First-principles data

cubic lithium antimonide | PBEsol (remark: without LO-TO splitting) | highest phonon wavenumber at q = 0 (without LO–TO splitting): 344 cm-1
cubic lanthanum aluminate (Pm-3m, No. 221) | WC (remark: without LO-TO splitting) | highest phonon wavenumber at q = 0 (without LO–TO splitting): 690 cm-1
HfAg3C (Pm-3m, No. 221) | LDA (remark: without LO-TO splitting) | highest phonon wavenumber at q = 0 (without LO–TO splitting): 481 cm-1
SnO, sheet | SevenNet-l3i5 (machine-learned potential) (remark: without LO-TO splitting) | highest phonon wavenumber at q = 0 (without LO–TO splitting): 402 cm-1
InP (I4/mcm) | PET-OMAD-S (machine-learned potential) (remark: without LO-TO splitting) | highest phonon wavenumber at q = 0 (without LO–TO splitting): 304 cm-1 [observed: InP (zinc blende, F-43m): highest zone-centre phonon = 305 cm⁻¹ (single crystal, 300 K, Raman scattering)]
La2YLuO6 (P3m1, No. 156) | SevenNet-l3i5 (machine-learned potential) (remark: without LO-TO splitting) | highest phonon wavenumber at q = 0 (without LO–TO splitting): 525 cm-1
Cd2PI (P3m1, No. 156) | PBEsol (remark: without LO-TO splitting) | highest phonon wavenumber at q = 0 (without LO–TO splitting): 301 cm-1
ReMoO6 (P2/m, No. 10) | PET-OMat-S (machine-learned potential) (remark: without LO-TO splitting) | highest phonon wavenumber at q = 0 (without LO–TO splitting): 918 cm-1